La2PdIn3 (space group Pmm2) by r2SCAN meta-GGA → colour CIELAB (L*) 76, colour CIELAB (a*) -1, colour CIELAB (b*) 4, colour CIELAB (C*) 4
TiNbC2 (space group R-3m) by r2SCAN meta-GGA → field gradient Vzz (Ti) 0.56 ×10²¹ V/m², field gradient's asymmetry (Ti) 0.00, quadrupole coupling size (Ti) 3.32 MHz, highest NQR line (Ti) 0.712 MHz, field gradient Vzz (Nb) -1.11 ×10²¹ V/m², field gradient's asymmetry (Nb) 0.00
Ca2MnRhO6 (space group P21/m) by r2SCAN+U → site moments (Mn) 2.76 μB, site moments (Rh) -0.50 μB
EuCu3Se3 (space group R-3) by r2SCAN meta-GGA → nearest neighbours (Cu–Se) 2.42 Å, nearest neighbours (Eu–Se) 2.97 Å
barium cerium(IV) phosphate (space group C2) by r2SCAN meta-GGA → field gradient Vzz (Ba) -9.58 ×10²¹ V/m², field gradient's asymmetry (Ba) 0.01, quadrupole coupling size (Ba) 54.7 MHz, highest NQR line (Ba) 27.3 MHz, field gradient Vzz (Ce) -19.7 ×10²¹ V/m², field gradient's asymmetry (Ce) 0.14
CsOsRhP2 (space group I-4m2) by r2SCAN meta-GGA → nearest neighbours (Os–P) 2.33 Å, nearest neighbours (Rh–P) 2.33 Å, nearest neighbours (Cs–P) 3.69 Å
Sc4WRu5 (space group P4/mmm) by r2SCAN meta-GGA → reflectance (450 nm) 48 %, reflectance (550 nm) 49 %, reflectance (633 nm) 56 %, reflectance (650 nm) 55 %
Co2NpCl8 (space group C2/c) by r2SCAN+U+rVV10 → formation energy -1.49 eV/atom
Co2PdSe4 (space group C2/m) by r2SCAN meta-GGA → net magnetic moment 0.00 μB/atom
Sc3Ni2Zn3 (space group P-62m) by r2SCAN meta-GGA → bulk modulus 95 GPa
YFeW2O8 (space group P-1) by r2SCAN+U → electron density of states mass 6.6 m_e, effective density of conduction states at 300 K 4.2e+20 per cm³, distance to the next conduction band of its spin 0.02 eV, hole mass 8.9 m_e, hole density of states mass 5.9 m_e, effective density of valence states at 300 K 3.6e+20 per cm³
Hf4RhPd3 (space group Pm) by r2SCAN meta-GGA → mean Bader basin volume (Hf) 14.3 Å³, mean Bader basin volume (Rh) 22.8 Å³, mean Bader basin volume (Pd) 22.1 Å³
NiPdF5 (space group P-1) by r2SCAN+U → shear modulus 20.8 GPa, Young's modulus 53.0 GPa, Poisson ratio 0.28, density 4.63 g/cm³, hydrostatic bulk modulus 31.0 GPa, universal anisotropy index 3.2
Fe2NiGa (space group I4/mmm) by r2SCAN meta-GGA → net magnetic moment 1.39 μB/atom; vs measured: Fe2NiGa (inverse Heusler, Hg2CuTi type, F-43m): saturation moment per atom = 1.222 μB (SQUID magnetometry)
Ce2Rh2Ga (space group C2/c) by r2SCAN meta-GGA → elastic constant (C44) 20.9 GPa, elastic constant (C55) 21.9 GPa, elastic constant (C66) 36.7 GPa, elastic constant (C15) -13.0 GPa, elastic constant (C25) 5.9 GPa, elastic constant (C35) -3.2 GPa
CsZn2SbBr8 (space group R-3) by r2SCAN+rVV10 → computed least direct gap 3.00 eV, computed band gap with spin-orbit coupling 2.69 eV
Sr3Ta2VO9 (space group P-3m1) by r2SCAN+U → mean electron effective mass 0.79 m_e
NbCrSi (space group Pnma) by r2SCAN meta-GGA → largest spin moment within a sphere 2.42 μB, best other order less best altermagnet -295 meV per magnetic atom
Cs2Rb5O2Br3 (space group I4/mmm) by HSE06 hybrid DFT → computed least direct gap 1.95 eV, computed band gap with spin-orbit coupling 1.95 eV
epsilon-Cu3Sb (space group Pmmn) by r2SCAN meta-GGA → volume 14.6 Å³/atom
SrCu(OH)4·H2O (space group P2/c) by r2SCAN+U → magnetisation 0.093 T
Na4(O2)3 (space group Cc) by r2SCAN meta-GGA → states at the Fermi level 0.21 per eV per atom
Rb2(OH)Br (space group P21/m) by r2SCAN+rVV10 → bulk over shear modulus 2.26, longitudinal sound speed 2.90 km/s, transverse sound speed 1.53 km/s, mean sound speed 1.71 km/s, Debye temperature 173 K, minimum lattice thermal conductivity 0.38 W/(m K)
Rb2Ca(SeO3)2 (space group R-3m) by r2SCAN+rVV10 shifted to the HSE06 gap → onset of direct absorption at 1 per μm 5.72 eV, computed onset above band gap 0.67 eV, onset of direct absorption at 10 per μm 5.92 eV, direct absorption at 589 nm 0.00 per μm, efficiency of an ideal solar cell 0.5 μm thick by direct absorption 0.0 %
Rb2MgBr3Cl (space group Immm) by r2SCAN+rVV10 → formation energy -2.00 eV/atom
KEuCuH4 (space group P21/m) by r2SCAN meta-GGA → electron mass (along b) 0.60 m_e, electron mass (at 3° from the normal to the bc plane) 0.72 m_e, electron mass (at 3° from c) 0.93 m_e
Rb2RhS2 (space group Immm) by r2SCAN+rVV10 → mean electron effective mass 1.60 m_e
hexagonal close-packed xenon by HSE06 hybrid DFT → computed band gap 7.40 eV; vs measured: Xe (solid, Fm-3m): band gap = 9.3 eV (55 K)
LaMgAuSn (space group F-43m) by r2SCAN meta-GGA → interband ε2 (3 eV) 11, interband ε2 (5 eV) 5.6
WZ aluminum arsenide by r2SCAN+SOC → valence split off energy 0.30 eV, valence spin splitting 0.00 meV, conduction spin splitting 0.00 meV
Pd3Zn10 (space group Cm) by r2SCAN meta-GGA → nearest neighbours (Pd–Zn) 2.54 Å, nearest neighbours (Zn–Zn) 2.57 Å
La3Pt8Zn (space group R3m) by r2SCAN meta-GGA → volume 19.4 Å³/atom